Computed values

ZnNaSb (Pbca), temperature: 300 by HSE -> HSE06 lattice thermal conductivity κ_lat in the c direction at room temperature from the phonon Boltzmann equation 1.31 W/(m K) [measured: ZnNaSb (P4/nmm): thermal conductivity = 1.5 W/(m K) (polycrystal, 100% dense, 295 K, less the electrons' part, total less Wiedemann-Franz part)]
MgBeS2 (Pna21), temperature: 300 by HSE -> HSE06 lattice thermal conductivity κ_lat in the c direction at room temperature from the phonon Boltzmann equation 18.14 W/(m K)
Lu₂IBr₅ (C2), temperature: 300 by HSE -> HSE06 lattice thermal conductivity κ_lat in the c direction at room temperature from the phonon Boltzmann equation 0.62 W/(m K)
Al₂KGeAs (P3m1), temperature: 300 by HSE -> HSE06 lattice thermal conductivity κ_lat in the c direction at room temperature from the phonon Boltzmann equation 1.90 W/(m K)
Rb₂Si₄O₉ (P-1), temperature: 300 by HSE -> HSE06 lattice thermal conductivity κ_lat in the c direction at room temperature from the phonon Boltzmann equation 0.91 W/(m K)
CoNaGe₂O₆ (P-31m), temperature: 300 by HSE -> HSE06 lattice thermal conductivity κ_lat in the c direction at room temperature from the phonon Boltzmann equation 1.59 W/(m K)
Ta₃LaO₆ (P6₃22), temperature: 300 by HSE -> HSE06 lattice thermal conductivity κ_lat in the c direction at room temperature from the phonon Boltzmann equation 8.02 W/(m K)
cubic AlN (F-43m), temperature: 300 by HSE -> HSE06 lattice thermal conductivity κ_lat in the c direction at room temperature from the phonon Boltzmann equation 313.65 W/(m K) [measured: AlN (P63mc): thermal conductivity = 170 W/(m K) (packaging material)]
Ta₂ZrHfO₉ (Pm), temperature: 300 by HSE -> HSE06 lattice thermal conductivity κ_lat in the c direction at room temperature from the phonon Boltzmann equation 11.23 W/(m K)
Cu₃Ag₃SrBa₂Si₃Te₁₂ (P1), temperature: 300 by HSE -> HSE06 lattice thermal conductivity κ_lat in the c direction at room temperature from the phonon Boltzmann equation 0.38 W/(m K)
ZnO (F-43m), temperature: 300 by HSE -> HSE06 lattice thermal conductivity κ_lat in the c direction at room temperature from the phonon Boltzmann equation 59.47 W/(m K) [measured: ZnO (P63mc): thermal conductivity = 54 W/(m K) (single crystal, along c, 300 K)]
TaLi₆Se₄Br₃ (R3), temperature: 300 by HSE -> HSE06 lattice thermal conductivity κ_lat in the c direction at room temperature from the phonon Boltzmann equation 2.31 W/(m K)
LiPN2 (I-42d), temperature: 300 by HSE -> HSE06 lattice thermal conductivity κ_lat in the c direction at room temperature from the phonon Boltzmann equation 48.53 W/(m K)
TiMg₆O₈ (Fm-3m), temperature: 300 by HSE -> HSE06 lattice thermal conductivity κ_lat in the c direction at room temperature from the phonon Boltzmann equation 11.47 W/(m K)
SiPS (Pnma), temperature: 300 by HSE -> HSE06 lattice thermal conductivity κ_lat in the c direction at room temperature from the phonon Boltzmann equation 6.48 W/(m K)
CsAgCdTe2 (Pnma), temperature: 300 by HSE06+D3 -> HSE06 lattice thermal conductivity κ_lat in the c direction at room temperature from the phonon Boltzmann equation 0.65 W/(m K)
Sn₃Ca₂O₈ (R-3m), temperature: 300 by HSE -> HSE06 lattice thermal conductivity κ_lat in the c direction at room temperature from the phonon Boltzmann equation 9.54 W/(m K)
Mo₃W₃Mg₄O₁₆ (P3m1), temperature: 300 by HSE -> HSE06 lattice thermal conductivity κ_lat in the c direction at room temperature from the phonon Boltzmann equation 8.20 W/(m K)
GeSi₈As₇ (P2/m), temperature: 300 by HSE -> HSE06 lattice thermal conductivity κ_lat in the c direction at room temperature from the phonon Boltzmann equation 3.94 W/(m K)
Be₂ZnO₃ (I-4m2), temperature: 300 by HSE -> HSE06 lattice thermal conductivity κ_lat in the c direction at room temperature from the phonon Boltzmann equation 26.92 W/(m K)
chalcopyrite MgSiN₂ (I-42d), temperature: 300 by HSE -> HSE06 lattice thermal conductivity κ_lat in the c direction at room temperature from the phonon Boltzmann equation 57.79 W/(m K) [measured: MgSiN2 (Pna21): thermal conductivity = 23 W/(m K) (polycrystal, 300 K)]
Hf₃YN₅ (Cmcm), temperature: 300 by HSE -> HSE06 lattice thermal conductivity κ_lat in the c direction at room temperature from the phonon Boltzmann equation 7.83 W/(m K)
IrFe₃LaSb₁₂ (R-3), temperature: 300 by HSE -> HSE06 lattice thermal conductivity κ_lat in the c direction at room temperature from the phonon Boltzmann equation 1.88 W/(m K)
AlSc₃Mg₂S₈ (R-3m), temperature: 300 by HSE -> HSE06 lattice thermal conductivity κ_lat in the c direction at room temperature from the phonon Boltzmann equation 8.84 W/(m K)